Computed values

- VNbO4 (space group Imm2, orthorhombic), (100)-oriented surface, 3.9 Å thick: PBEsol mean NN distance 1.829 Å, film thickness t from the outermost nuclear positions 2.395 Å, separation of the closest pair of atoms 1.798 Å
- ordered Hg0.375Zn0.625S (space group Pm, monoclinic): LDA formation energy per atom -0.62 eV per atom
- HfO2 (space group P42/nmc): PW91 (remark: doubtful: it includes the strain energy of another functional's geometry) formation energy per atom -3.58 eV per atom [observed: HfO2 (phase not stated): formation enthalpy = -1113.7 kJ/mol]
- β-tin silicon, (001)-oriented surface, 16.5 Å thick: r2SCAN mean density of states in a window of roughly ±0.2 eV centred on E_F 0.340 states/eV per atom
- WMoGe2Si2 (space group P4mm), (110) surface, 4.6 Å film: PBEsol E_vac − E_F 4.52 eV
- zirconium carbosulfide MAX phase (space group P63/mmc, hexagonal), neutral S-site vacancy, supercell size: 32 atoms: PBEsol (remark: doubtful) mean density of states in a window of roughly ±0.4 eV centred on E_F 0.253 states/eV per atom
- 6R-lead(II) iodide: PBE+D3(BJ) atomic volume 42.1 Å³/atom [observed: volume = 41.84 Å³/atom (diffraction)]
- CsTlIBr2 (space group P4/mmm, tetragonal): LDA mean density of states in a window of roughly ±0.4 eV centred on E_F 0.187 states/eV per atom